Simulation summary

BLYP predicts that the (0 1 0) Ca2PtZn surface (space group Amm2) (6.3 Å thick film) has an electron work function of 1.99 eV.
DFT-HSE06 gives a nanosheet of VReSeS3 (remark: doubtful: it includes the strain energy of another functional's geometry) an alloy formation energy referenced to the corresponding VReS4 and VReSe4 sheets of 3.408 meV atom⁻¹.
DFT-r2SCAN gives MgCr2O4 (space group I4_1/amd) a max. atomic spin moment ms of 2.414 μB. In the lab, it shows an ordered moment of 1.63 μB (for Cr, neutron powder diffraction).
DFT-PBE gives a neutral Sn vacancy (site 2 of 2) in Sn3Se2Te (space group Immm) (30-atom cell, from the pure elements) (remark: doubtful) an E_f of 0.51 eV.
DFT-PBE predicts that the (0001) Cu3Sn surface (space group P6_3/mmc) (4.3 Å thick film) has a density of states within about 0.2 eV of the Fermi energy of 0.426 states/eV per atom.
AM05 predicts that neutral antisite gallium on the copper sublattice (GaCu) in stannite-type CuZn2GaS4 (32 atoms per supercell, pure elements as reference) (remark: doubtful: it includes the strain energy of another functional's geometry) has an E_f of 1.82 eV.
DFT-PBEsol predicts that the (11-20) In4GaPAs4 surface (space group R3m) (4.2 Å thick film) has a CBM depth below vacuum of 3.66 eV.
DFT-PBEsol predicts that the (1 1 0) CoAgAl2 surface (space group P4/mmm) (4.0 Å thick film) (remark: doubtful) has a spin polarization around the Fermi energy of -11.13 %.
vdW-DF predicts that the (11-20) surface of In3Ga2PAs4 (space group R3m) (4.2 Å film) (remark: doubtful: it includes the strain energy of another functional's geometry) has a surface formation energy of 0.42 J/m².
DFT-PBE predicts that a selenium substitutional on chlorine (SeCl) (site 2 of 2) in CsRbO6Cl2 (space group R3m) (sublattice concentration 1/6) has an energy of substitution of -1.47 eV.
DFT-PBE predicts that the (0 0 1) RuNiSi2 surface (space group P2_1) (13.7 Å thick film) (remark: doubtful: it includes the strain energy of another functional's geometry) has a surface formation energy of 1.80 J/m².
DFT-r2SCAN gives neutral antisite germanium on the tungsten sublattice (GeW) (next to 3 Ge and 7 Si) in W3GeSi5 (space group Fmm2) (27 atoms per supercell, pure elements as reference) an E_f of 5.31 eV.
DFT-PBEsol gives Al2CO (space group R3m) a mean atomic volume of 11.4 Å3/atom.
optB86b-vdW gives neutral interstitial fluorine (F_{i}) in fluorite-type SrF2 (F-rich case, periodic cell with 24 atoms) (remark: doubtful: it includes the strain energy of another functional's geometry) an E_f of 0.42 eV.
DFT (LDA) predicts that an iron substitutional on cobalt (FeCo) in Co2NiSi6 (space group P-3m1) (sublattice concentration 1/8) has a unit-cell edge length a of 3.742 angstrom, a lattice constant c of 9.219 angstrom, an average bond length at the dopant site (8 nearest neighbors) of 2.281 angstrom and an atomic volume change ΔΩ/Ω0 of 0.180 %.
MACE-MPA-0 (machine-learned potential) gives the (1 1 0) inverse Heusler Mn2RuSi surface (4.0 Å thick film) a surface formation energy of 1.82 J/m².
Stillinger-Weber (force field) predicts that Cd2ZnHgSSe3 (space group Pm) has an isotropic shear modulus μ (Hill approximation) of 29.54 GPa, a modulus of elasticity (Hill average) of 75.96 GPa, an ω_max(Γ) of the simulation cell of 409.7 cm-1, a mixing enthalpy with respect to Pm Cd2Hg2SSe3 and Pm Cd2Zn2SSe3 of 0.820 meV atom⁻¹, a polycrystalline Poisson's ratio ν (Hill average) of 0.286 and a longitudinal wave speed cL in a polycrystal of 4.008 km/s.
MACE-MPA-0 (machine-learned potential) predicts that a neutral barium monovacancy (VBa) in Ba2CuO3 (space group Immm) (30 atoms per supercell, pure elements as reference) has an E_f of 5.29 eV.
DFT-PBE gives a neutral silicon monovacancy (VSi) (next to 4 Ni) in CoNi4Si10 (space group Immm) (30 atoms per supercell, pure elements as reference) an E_f of 0.97 eV.
DFT-HSE06 predicts that the (1 0 0) surface of TiO2(B) (space group C2/m) (11.6 Å thick film) (remark: doubtful: the cell's symmetry or starting geometry may have kept it from a lower structure) has an IP of 7.02 eV. When TiO2 (phase not stated) is measured, the ionisation energy is 7.3 eV.
DFT-PBE predicts that CoNiGeSi (space group P2_1) has a minimum distance between any two atoms of 2.320 angstrom.
DFT-PBE predicts that a neutral Si interstitial in Si3Ge (space group Imm2) (32-atom cell, Si-rich) (remark: doubtful) has an E_f of 2.94 eV.
DFT-PBE predicts that Ni3C (space group R-3c) (remark: doubtful: it includes the strain energy of another functional's geometry) has an E_f of 0.04 eV/atom. As measured, Ni3C (hexagonal, R-3c) has a formation enthalpy of 36 kJ/mol (298 K).
DFT-PBE predicts that Pb2TeSe (space group Cm) has an E_f of -0.43 eV/atom.
DFT-PBEsol predicts that a nitrogen substitutional on oxygen (NO) (site 2 of 3) in moganite (SiO2) (x_N = 8.33%) has a total spin moment per cell of 1 μB and a max. atomic spin moment ms of 0.539 μB.
MACE-MPA-0 (machine-learned potential) predicts that the (0 0 1) WMo surface (space group Imma) (17.8 Å thick film) has a surface formation energy of 3.06 J/m².
AM05 gives a neutral hafnium monovacancy (VHf) in HfNbCN (space group P4/mmm) (32-atom supercell, +1.5% in-plane biaxial strain, (001)-oriented in the ordered crystal's frame, pure-element reservoirs) (remark: doubtful: it includes the strain energy of another functional's geometry) an E_f of 4.31 eV.
Stillinger-Weber (force field) predicts that Cd8Zn3HgS2Se10 (space group P1) has an isotropic aggregate VS of 2.340 km/s and a Debye temperature derived from elastic moduli of 261.9 K.
r²SCAN+rVV10 gives MnFe2Pt4Ni5 (space group P4mm) (remark: doubtful: it includes the strain energy of another functional's geometry) an E_f of -0.26 eV/atom.
LAK gives a lanthanum substitutional on hafnium (LaHf) (site 2 of 2) in Hf3ZrO8 (space group Amm2) (sublattice concentration 1/6) a total spin moment per cell of 1 μB and a max. atomic spin moment ms of 0.450 μB.
DFT-PBE gives a thallium substitutional on potassium (TlK) in K2WCl6 (space group Fm-3m) (sublattice concentration 1/8) an energy of substitution of 1.89 eV.
DFT-PBE predicts that FeCoPt2 (space group Pmmm) (remark: doubtful: the run may have ended in a false, metastable or unconverged electronic or spin state) has a density of states within about 0.2 eV of the Fermi energy of 1.772 states/eV per atom, a mean Fermi speed of 2.245 10⁵ m/s, a spin polarization around the Fermi energy of -6.95 % and a max. atomic spin moment ms of 1.883 μB.